First-principles data

We ran PBEsol on tetragonal SrCuNiAs2 (I-4m2) and found that its formation energy is -0.61 eV/atom. We ran PBEsol on rhombohedral Bi2RuFeO6 (R3) (+3.6% strain along [0001], no Poisson relaxation) and found that its magnetic moment is 0.39 μ_B/atom. When a sheet of GeS (uniaxial strain of -1.5% parallel to the shortest primitive vector) is calculated with PBE, the CBM depth below vacuum is 3.38 eV. We ran PBE on a sheet of Sn2TeSe (on the lattice of Ge2TeSe) and found that its DOS within ~0.2 eV of EF is 0.098 states/eV per atom. When tetragonal ZnSn3O4 (P4/mmm) is calculated with PBE, the formation energy is -0.99 eV/atom. When rhombohedral Sc3GaN4 (R-3m) is calculated with AM05, the V/N is 10.7 Å3/atom. We ran WC on cubic CoMn2O4 (Fd-3m) (remark: not the ground state) and found that its DOS within ~0.4 eV of EF is 0.621 states/eV per atom, its near-EF spin polarization is -95.68 % and its maximum local spin moment is 2.182 μB. When rhombohedral GdAlO3 (R-3c) (+2% [1-100] uniaxial strain) is calculated with PBE, the magnetic moment is 1.40 μ_B/atom. When orthorhombic GaB2AsSb2 (Imm2) is calculated with PBE (remark: doubtful: it includes the strain energy of another functional's geometry), the formation energy is 0.18 eV/atom. When tetragonal Pb3SnHf2O9 (P4/mmm) is calculated with RPBE, the calculated E_gap is 2.58 eV. We ran PBE on orthorhombic KLiAu2S2 (Amm2) and found that its first-shell K bond distance (max.) is 3.723 angstrom. We ran PBEsol on cubic CoAl (P213) and found that its polycrystalline Poisson's ratio ν (Hill average) is 0.281, its vL (polycrystal) is 7.036 km s⁻¹, its S-wave velocity of the polycrystalline material is 3.885 km s⁻¹ and its Debye temperature ΘD from the average sound velocity is 567.1 K. As measured, CoAl (Pm-3m) has a Debye temperature of 630 K (calorimetric, adiabatic low-temperature calorimetry).